First-principles data

Calculations on AgInSn (F4̄3m) with GGA-PBEsol (remark: without LO-TO splitting) yield a top zone-centre optical mode of 138 cm⁻¹.
Calculations on InGaSeTe (Cm) with GGA-PBEsol yield an E_f of -0.31 eV/atom.
Calculations on InSc3N4 (Pmm2) (+1% biaxial strain in the (001) plane) with r²SCAN yield a volume of 13.8 A^3/atom.
With HSE, we obtain for a nanosheet of WS₂ (biaxial strain ε∥ = +0.5%) an E_vac − E_CBM of 3.90 eV.
Calculations on MgMnS₂ (C2/m) (shear strain of +1.5% between the [001] and [010] directions) with GGA-PBE yield a direction-averaged hole mass mh (harmonic mean) of 0.893 m_e, a largest local magnetic moment (spin contribution) of 4.180 μ_B, an E_strained − E_unstrained of 11.01 meV atom⁻¹ and a shear stress of 0.366 GPa.
With CHGNet 0.3.0 (machine-learned potential), we obtain for MgBe₂As₂ (P3̄m1) (keeping the MgBe₂P₂ lattice) an elastic constant C44 of 26.14 GPa, a Poisson's ratio νH in the Hill approximation of 0.438, a polycrystalline longitudinal sound velocity of 5.003 km s⁻¹, a polycrystalline transverse sound velocity of 1.658 km s⁻¹ and a Debye temperature from elastic constants of 231.0 K.
Measurements on unstrained LiTaO3 (R3c) find a volume of 10.56 Å³/atom (diffraction). Calculations on LiNbO3-type LiTaO₃ (biaxially strained by -1% in the (0001) plane) with GGA-PBE yield a volume of 10.7 A^3/atom.
Calculations on wurtzite InAs (biaxially strained by +2% in the (0001) plane) with GGA-PBE yield an E_strained − E_unstrained of 7.339 meV atom⁻¹ and an avg. in-plane stress (+ = tension) of 1.939 GPa.
With PBE+D3(BJ), we obtain for AuSbS2 (C2/m) (at 1 GPa) a DOS at the Fermi level of 0.232 states/eV per atom.
With GGA-PBE, we obtain for InMnH₃ (R3m) a total magnetic moment per atom of 0.23 μB per atom.
Calculations on Na₂KAlF₆ (Fm3̄m) (keeping the Na₂KScF₆ lattice) with GGA-PBEsol yield an avg. NN distance rNN of 2.181 Å and a ⟨d⟩ from the Al site to its 6 NNs of 1.847 Å.
With GGA-PBEsol, we obtain for CrCoF₂Cl₂ (Cmmm) a volume of 14.7 A^3/atom.
When unstrained PbFe0.5Nb0.5O3 (alloy, rhombohedral perovskite, R3) is measured, the ordered moment is 2.55 μB (polycrystal, for Fe, 4.2 K, neutron diffraction). With GGA-PBEsol, we obtain for Pb2FeNbO6 (P4/mmm) (+1.5% biaxial strain in the (100) plane, other dimensions held) a density of states within about 0.2 eV of the Fermi energy of 0.311 states/eV per atom, a spin polarization ratio near the Fermi energy of -44.84 %, a largest local magnetic moment (spin contribution) of 3.195 μ_B, an E_strained − E_unstrained of 4.598 meV atom⁻¹ and an avg. in-plane stress (+ = tension) of 4.327 GPa.
Experimentally, PtHg (P4/mmm) has a volume of 16.88 Å³/atom (diffraction). Calculations on L10 PtHg with r²SCAN yield a volume of 17.8 A^3/atom.
Calculations on W3MoTe8 (P-6m2) with GLLB-SC yield a me* of 0.48 m_e.
Calculations on ScCu₂PS₂ (I4/mmm) (under uniaxial strain of -3% in the [100] direction) with GGA-PBE yield a density of states within about 0.2 eV of the Fermi energy of 0.712 states/eV per atom.